First-principles data

Ba$_{4}$Nb$_{2}$O$_{9}$ (P6$_{3}$/m, #176), Cs$_{Ba}$ defect (site 3 of 3), 1 out of 8 by SevenNet-0+D3(BJ) (machine-learned potential) -> energy of substitution 3.4 eV
TlCdAsBr6 (P312), (11-20) surface, 10.4 Å film by GGA-PBEsol -> surface energy per unit area 0.1 J/m²
Co$_{2}$Mo$_{3}$RuSi$_{3}$ (P3m1, #156) by LDA -> density of states within about 0.4 eV of the Fermi energy 0.591 states/eV per atom
Ag$_{2}$S$_{5}$Sr$_{2}$Zr (C2/m, #12) by LDA -> calculated E$_{gap}$ 0.3 eV
CsCl-type AlY, Ta$_{Y}$ defect, 1 out of 16 by r²SCAN -> energy of substitution 2.2 eV
CsS$_{2}$Sc (P6$_{3}$/mmc, #194), (11-20) facet, film 9.6 angstroms in thickness by GGA-PBEsol -> surface energy per unit area 0.5 J/m²
Co$_{2}$Ti$_{3}$W (P4/mmm, #123) by SevenNet-0 (machine-learned potential) -> volume per atom 14 Å³/atom
SrCu2Sn2 (P-1) by r²SCAN -> volume per atom 22 Å³/atom
Cl$_{3}$HgTl (Pnma, #62), (001) facet, film 13.9 angstroms in thickness by HSE -> calculated E$_{gap}$ 3.8 eV [measured: bulk Cl3HgTl (Pnma): band gap = 2.74 eV (single crystal, 292 K, optical absorption edge)]
FeCuAl (P4/nmm) by HSE -> net spin moment 0.9 Bohr magnetons per atom
As$_{2}$CuIn$_{4}$LiS$_{4}$ (Pmn2$_{1}$, #31) by GGA-PBEsol -> enthalpy of formation -0.5 eV per atom
BaAu2Ga2 (I4/mmm) by GGA-PBEsol -> elastic constant C$_{33}$ 87.59 GPa, elastic constant C$_{44}$ 30.94 GPa, polycrystalline Poisson's ratio ν (Hill average) 0.375, longitudinal sound velocity v$_{l}$ (polycrystalline) 3.127 km s⁻¹, S-wave velocity of the polycrystalline material 1.397 km s⁻¹, elastic-constant Debye temperature T$_{D}$ 166.4 K
CoTeY$_{3}$ (P2$_{1}$/m, #11), (110) facet, film 13.8 angstroms in thickness by vdW-DF2 (remark: doubtful: it includes the strain energy of another functional's geometry) -> surface energy per unit area 0.9 J/m²
Al$_{5}$Ba$_{5}$P (P-6m2, #187) by GGA-PBEsol -> density of states within about 0.4 eV of the Fermi energy 0.431 states/eV per atom
Ge$_{2}$Ni$_{2}$Yb (I4/mmm, #139), B$_{i}^{0}$ defect, vs. pure elements, 25 atoms/cell by MS-B86bl (remark: doubtful: it includes the strain energy of another functional's geometry) -> energy of formation 1.6 eV
BeBr$_{3}$Tl (C2/m, #12), (001) facet, film 10.8 angstroms in thickness by HISS+SOC -> ionization potential (IP) 7.7 eV